First-principles data

formula & space group & case & experiment & functional & remark & result \\
\hline
Cu$_{3}$BrI$_{2}$ & Imm2 & - & - & PET-OMat-S (machine-learned potential) & without LO-TO splitting & top zone-centre optical mode 147 cm-1 \\
BaHgAsF & P4/nmm & 3 GPa & - & HSE06 & - & calculated E$_{g}$^dir 0.268 eV \\
CoPtNi$_{3}$Al$_{5}$ intermetallic & I4mm & (001) plane strained biaxially by +1.5% & - & PBEsol & - & density of states within about 0.4 eV of the Fermi energy 0.518 states/eV per atom; strain energy 1.458 meV per atom; avg. in-plane stress (+ = tension) 1.193 GPa \\
SmCo₂P₂ & I4/mmm & uniaxial strain ∥ [001]: +0.8% & - & SevenNet-0 (machine-learned potential) & - & atomic volume 14.5 Å³ per atom \\
BeMg2SeTe2 & Imm2 & +1.2% biaxial strain in the (010) plane & - & PBEsol & - & atomic volume 27.3 Å³ per atom \\
Zr4ZnC2Bi & P-6m2 & - & - & MACE-MPA-0 (machine-learned potential) & - & atomic volume 18.0 Å³ per atom \\
rutile VO2 & P42/mnm & -2.25% uniaxial strain along [110] & unstrained VO2 (P42/mnm): volume = 9.77 Å³/atom (diffraction) & r2SCAN & - & atomic volume 9.6 Å³ per atom \\
gadolinium silicide Gd$_{3}$Si$_{2}$ & P4/mbm & - & - & PET-OMat-S (machine-learned potential) & - & G$_{H}$ 33.73 GPa; Hill-averaged Young's modulus 84.43 GPa; C$_{11}$ 109.8 GPa; C$_{12}$ 36.89 GPa; C$_{13}$ 36.67 GPa; C$_{33}$ 76.90 GPa \\
Ga5N4P & I-4m2 & -0.5% biaxial strain in the (001) plane & - & GFN1-xTB (tight binding) & - & strain energy 0.362 meV per atom; avg. in-plane stress (+ = tension) -0.711 GPa \\
zirconium nickel platinum germanide Zr$_{4}$NiPt$_{3}$Ge$_{4}$ & Pm & -1.5% [010] uniaxial strain & - & PBEsol & - & density of states within about 0.4 eV of the Fermi energy 0.316 states/eV per atom; strain energy 2.279 meV per atom; uniaxial normal stress (compression negative) -2.832 GPa \\
ordered Ba$_{0.75}$Sr$_{0.25}$NiO$_{2}$ & Imm2 & uniaxial ε_[001] = +1%, ε$_{⊥}$ = 0 & - & r2SCAN & - & calculated E$_{g}$^dir 0.799 eV \\
barium ruthenium mercury oxide Ba$_{2}$RuHgO$_{6}$ & Fm$\bar{3}$m & - & - & LDA & - & density of states within about 0.2 eV of the Fermi energy 0.561 states/eV per atom; spin polarization ratio near the Fermi energy 91.17 %; maximum local spin moment 1.215 μB \\
silver copper bromide AgCu$_{2}$Br$_{4}$ & P$\bar{4}$2m & 1 GPa & - & r2SCAN+rVV10 & - & density of states within about 0.2 eV of the Fermi energy 0.940 states/eV per atom \\
C$_{3}$H$_{6}$MoN$_{2}$O$_{6}$ & P2$_{1}$/m & - & volume = 10.82 Å³/atom (173 K, diffraction) & rVV10 & - & atomic volume 10.6 Å³ per atom \\
SnGeSi4N8 & Pm & +1% uniaxial strain along [100] & - & optB88-vdW & - & m$_{e}$* 0.43 m_e \\
SnGe5SeTe5 & Cm & +3% uniaxial strain along [001] & - & PET-OMat-S (machine-learned potential) & doubtful: the cells may differ in a second way, such as a distortion that only some of them made, so their differences needn't come from the stated change & atomic volume 28.1 Å³ per atom \\